AlMg [R-3m]
functional: GGA-PBE
lattice constant a: 3.059 Å
lattice constant c: 14.45 Å
density: 2.182 g/cm³
mean distance to the nearest neighbour: 2.986 Å
shortest distance from Al to another atom: 2.986 Å

SnO2 [I4/m], +1.6% uniaxial strain along [001]
functional: GGA-PBE
lattice constant a: 10.76 Å
lattice constant c: 3.285 Å
density: 5.266 g/cm³
mean distance to the nearest neighbour: 2.085 Å
shortest distance from Sn to its first shell of neighbours: 2.068 Å
longest distance from Sn to its first shell of neighbours: 2.130 Å
measured: unstrained SnO2 (P42/mnm): density 7 g/cm³ (288 to 298 K)

ordered Ta0.5Nb0.5O2 [P21/c], -1.5% biaxial strain in the (010) plane
functional: r²SCAN
lattice constant a: 5.644 Å
lattice constant b: 5.039 Å
lattice constant c: 5.642 Å
density: 8.042 g/cm³
mean distance to the nearest neighbour: 1.998 Å
shortest distance from O to its first shell of neighbours: 1.996 Å

GeWO5 [I4mm], at 1.5 GPa
functional: GGA-PBEsol
lattice constant a: 5.043 Å
lattice constant c: 8.747 Å
density: 5.022 g/cm³
mean distance to the nearest neighbour: 1.799 Å
shortest distance from Ge to its first shell of neighbours: 1.803 Å
longest distance from Ge to its first shell of neighbours: 1.806 Å

Co9LaP4 [I4/mcm]
functional: GGA-PBE
lattice constant a: 7.695 Å
lattice constant c: 11.43 Å

Ti2WMoAl12 [I4/mmm]
functional: GGA-PBEsol
lattice constant a: 5.360 Å
lattice constant c: 16.81 Å
density: 4.810 g/cm³
mean distance to the nearest neighbour: 2.680 Å
shortest distance from Al to its first shell of neighbours: 2.680 Å
longest distance from Al to its first shell of neighbours: 2.837 Å

Fe4CoNi3 [I4/mmm], -1.5% uniaxial strain along [001]
functional: GGA-PBEsol
lattice constant a: 4.997 Å
lattice constant c: 6.873 Å
density: 8.871 g/cm³
mean distance to the nearest neighbour: 2.464 Å
shortest distance from Ni to its first shell of neighbours: 2.464 Å
longest distance from Ni to its first shell of neighbours: 2.499 Å

10H-ZnS [P63mc]
functional: GGA-PBE
lattice constant a: 3.848 Å
lattice constant c: 31.45 Å
density: 4.011 g/cm³
mean distance to the nearest neighbour: 2.357 Å
shortest distance from Zn to another atom: 2.357 Å
measured: a = 3.824, c = 31.2 Å (wurtzite 10H); ZnS (phase not stated): density 4.09 g/cm³ (Irtran 2)

NiPtGe [I-4m2]
functional: GGA-PBEsol
lattice constant a: 3.821 Å
lattice constant c: 6.122 Å
density: 12.13 g/cm³
mean distance to the nearest neighbour: 2.448 Å

Zr2RbPCl6 [P4/mmm]
functional: GGA-PBEsol
lattice constant a: 4.960 Å
lattice constant c: 10.06 Å
density: 3.433 g/cm³
mean distance to the nearest neighbour: 2.675 Å

NbS2Cl2 [C2/m]
functional: PBE+D3(BJ)
lattice constant a: 6.209 Å
lattice constant b: 11.07 Å
lattice constant c: 6.598 Å
density: 3.573 g/cm³
mean distance to the nearest neighbour: 2.324 Å
β of the conventional cell: 110.9 °
measured: a = 6.278, b = 11.091, c = 6.693 Å (crystal structure determination, on the paper's own axes), density 3.45 g/cm³ (monoclinic, X-ray density)

delta-NbN
functional: GGA-PBEsol
lattice constant a: 4.382 Å
density: 8.438 g/cm³
mean distance to the nearest neighbour: 2.191 Å
measured: a = 4.41 Å (NaCl type (B1)), density 8.4 g/cm³ (fcc, 298 K)